DFT results

Crystal	Symmetry	Case	Theory	Result	measured
ordered GaSe0.5S0.5	P-6m2	-	PBE+D3(BJ)	lattice constant a 3.694 Å; lattice constant c 15.73 Å	-
ordered W0.25Mo0.75S2	P-6m2	Br-on-S substitution (site 4 of 4), 1 of 24 replaced	rVV10	lattice constant a 3.216 Å; lattice constant c 25.00 Å; mean distance from the doped site to its 3 nearest neighbours 2.700 Å; change in volume per atom 0.576 %	-
Ti3HfCN3	R3m	biaxially strained by +4.5% in the (0001) plane	DFT-PBEsol	lattice constant a 3.188 Å; lattice constant c 28.93 Å	-
CoSi2	P-3m1	-	DFT-PBE	lattice constant a 2.818 Å; lattice constant c 5.391 Å; density 5.155 g/cm³; mean distance to the nearest neighbour 2.340 Å; shortest distance between two atoms 2.340 Å	CoSi2 (cubic, Fm-3m): density 4.94 g/cm³ (theoretical density)
Au2ZnSnTe4	I-42m	Bi-on-Sn substitution, 1 of 4 replaced	DFT-PBEsol	lattice constant a 6.300 Å; lattice constant c 12.56 Å; mean distance from the doped site to its 4 nearest neighbours 2.988 Å; change in volume per atom 0.878 %	-
SnGeBi4Te8	C2/m	-	rev-vdW-DF2	lattice constant a 27.85 Å; lattice constant b 4.403 Å; lattice constant c 7.644 Å; density 7.290 g/cm³; mean distance to the nearest neighbour 3.070 Å; β of the conventional cell 95.39 °	-
In2B2AsP3	Pm	Ge-on-In substitution (next to 1 As and 3 P), 1 of 8 replaced	DFT-PBEsol	lattice constant a 6.382 Å; lattice constant b 3.643 Å; lattice constant c 6.608 Å; mean distance from the doped site to its 4 nearest neighbours 2.337 Å; change in volume per atom -1.631 %	-
fluorite CdF2	-	-	DFT-PBEsol	lattice constant a 5.396 Å; density 6.359 g/cm³; mean distance to the nearest neighbour 2.337 Å; mean distance from Cd to its 8 nearest neighbours 2.337 Å	a = 5.388 Å, density 6.382 g/cm³ (293 K)
IrRu2NiGe2	P-4m2	-	DFT-PBE	lattice constant a 3.700 Å; lattice constant c 6.232 Å; density 11.65 g/cm³; mean distance to the nearest neighbour 2.449 Å; shortest distance between two atoms 2.413 Å	-
ZrHfCN	R3m	W-on-Zr substitution, 25% W-doped	DFT-PBE	lattice constant a 3.238 Å; lattice constant c 15.94 Å; mean distance from the doped site to its 6 nearest neighbours 2.275 Å; change in volume per atom -2.515 %	-
hexagonal La2O3	-	P-on-O substitution (4-fold site), 5.56% P-doped	DFT-PBE	lattice constant a 4.023 Å; lattice constant c 6.223 Å; mean distance from the doped site to its 4 nearest neighbours 2.779 Å; change in volume per atom 4.815 %	-
ordered Mg0.5Zn0.5Se	P3m1	In-on-Zn substitution, 1 of 9 replaced	DFT-r2SCAN	lattice constant a 4.146 Å; lattice constant c 6.743 Å; mean distance from the doped site to its 4 nearest neighbours 2.752 Å; change in volume per atom 2.355 %	-
wurtzite SnC	-	-	DFT-PBEsol	lattice constant a 3.553 Å; lattice constant c 5.818 Å; density 6.823 g/cm³; mean distance to the nearest neighbour 2.176 Å; shortest distance between two atoms other than H 2.176 Å	-
Si7CGe6	Cm	Ga-on-Si substitution (site 3 of 7), 14.3% Ga-doped	DFT (LDA)	lattice constant a 12.56 Å; lattice constant b 3.705 Å; lattice constant c 11.58 Å; mean distance from the doped site to its 4 nearest neighbours 2.428 Å; change in volume per atom 0.816 %	-
GeSi2O6	C2	-	DFT-PBEsol	lattice constant a 8.664 Å; lattice constant b 4.932 Å; lattice constant c 5.512 Å	-
Ba3SiO5	I4/mcm	-	DFT-PBEsol	lattice constant a 7.276 Å; lattice constant c 11.27 Å; density 5.792 g/cm³; mean distance to the nearest neighbour 2.120 Å; mean distance from Si to its 4 nearest neighbours 1.651 Å	a = 7.302, c = 11.218 Å (diffraction)